At the r2SCAN level, CuSbAs2 (space group Pmn21) shows a lowest principal value of ρe-ph at 300 K from the r2SCAN functional of 24.87 μΩ-cm, a ratio of the largest to the smallest principal resistivity calculated with r2SCAN of 2.84, a ρph(77 K) from Ziman's formula with r2SCAN of 6.74 μΩ-cm, a phonon-limited (1/ρ)(dρ/dT) at T = 300 K from r2SCAN of 0.356 % per K, a Drude momentum relaxation time at T = 300 K calculated with r²SCAN of 56.1 fs and a ħω_p (r²SCAN) of 1.52 eV.
According to Boltzmann equation in r²SCAN, CsGdBeTe3 (space group Cmcm, No. 63) has a wave-like tunneling fraction of the lattice thermal conductivity at 300 K calculated with r2SCAN of 11.11 % and a mean relative phonon linewidth at 300 K (r2SCAN) of 5.4 %.
At the HSE06 level, ordered Ge0.25Si0.75 (space group I-42d, No. 122) shows a calculated bandgap energy of 1.10 eV.
According to r2SCAN, Mg2PbN (space group P63/mmc, No. 194) has a formation enthalpy of -0.56 eV atom⁻¹.
At the vdW-DF3-opt2 level, Ba2CuZn (space group P63/mmc) shows a volume per atom of 35.8 Å^3/atom.
According to Boltzmann equation in r²SCAN, β-Ga2O3 (space group C2/m) has a r2SCAN BTE coherent share of κ_lat at 300 K of 1.76 %, a κL,max/κL,min at 300 K (r2SCAN, BTE) of 1.65, a r2SCAN BTE phonon thermal conductivity κph in the direction of poorest heat conduction at 300 K of 13.49 W/m-K, a r2SCAN BTE mode-averaged phonon linewidth normalized by frequency at 300 K of 1.33 % and an average κL at 300 K (BTE, r2SCAN) of 17.52 W/m-K. When it is measured, the thermal conductivity is 21 W/(m K) (β).
At the r2SCAN level, WFe (space group Pm-3m) shows a shear modulus μ of 98 GPa and a Young's modulus (Y) of 260 GPa.
According to r2SCAN, the (110) surface plane of ScNb2O6 (space group P42/mnm, No. 136) has a specific surface energy of 0.65 J m⁻².
At the r²SCAN+rVV10 level, LuSc3Mn4Si4 (space group Pm, No. 6) shows a net magnetization of 0.00 μB/atom.
According to r²SCAN+rVV10, the (103) surface plane of CaCdZn2Se4 (space group I-4, No. 82) has a specific surface energy of 0.57 J m⁻².
According to r2SCAN, Ba(N3)2 (space group P21/m, No. 11) has a volume per atom of 16.2 Å^3/atom.
According to r2SCAN, Li2Cu7Ga3 (space group I4/mmm, No. 139) has a formation enthalpy of -0.16 eV atom⁻¹.
At the Boltzmann equation in r²SCAN level, Sr3SiO5 (space group P4/ncc, No. 130) shows a r2SCAN BTE coherent share of κ_lat at 300 K of 28.22 %, a r2SCAN anisotropy ratio (max/min) of the lattice thermal conductivity κL at 300 K of 1.25, a smallest principal value of the lattice thermal conductivity tensor at 300 K calculated with the r²SCAN functional of 1.54 W/m-K, a mean relative phonon linewidth at 300 K (r2SCAN) of 3.3 % and an average κL at 300 K (BTE, r2SCAN) of 1.80 W/m-K.
According to HSE06, langasite-type Sr3Ga3TaSi2O14 has a volume per atom of 13.3 Å^3/atom. When it is measured, the volume is 13.15 Å³/atom (diffraction).
At the HSE06 level, CuAuS (space group Cmcm, No. 63) shows a calculated direct gap Eg^dir of 1.75 eV.
At the HSE06 level, Na2TiTeO6 (space group R3) shows a formation enthalpy of -1.99 eV atom⁻¹.
At the r2SCAN level, Fe3Co4Ge (space group P4/mmm, No. 123) shows a shear modulus μ of 111 GPa and a Young's modulus (Y) of 281 GPa.
According to r²SCAN+U with the gap of HSE06, with independent particles, TiVO4 (space group Cmmm, No. 65) (gap: HSE06, wavelength: 248, period: 100, width: 30, height: 225) has a thin-film refractive index (n) at λ = 248 nm of 2.85 and a k_film(248 nm) of 1.45.
At the r²SCAN+U level, Cu2NiO3 (space group Pmmn, No. 59) shows a shear modulus μ of 65 GPa and a Young's modulus (Y) of 166 GPa.
At the HSE06 level, Mg2GeO4 (space group R-3, No. 148) shows a calculated bandgap energy of 5.27 eV. When Mg2GeO4 (spinel, Fd-3m) is measured, the optical gap is 5.1 eV (film, spectroscopic ellipsometry).
According to r²SCAN+rVV10, Cd4Se3S (space group Pmn21) has a formation enthalpy of -0.74 eV atom⁻¹.
According to r2SCAN, ZnTiNb2O8 (space group P2) has a bulk elastic modulus of 175 GPa.
According to isotropic Eliashberg theory in r²SCAN, CaPd5 (space group P6/mmm, No. 191) has an isotropic Eliashberg Tc (r2SCAN, SOC-corrected where applicable) of 0.3 K.
At the r2SCAN level, ZrCo2Si2 (space group I4/mmm, No. 139) shows a formation enthalpy of -0.74 eV atom⁻¹.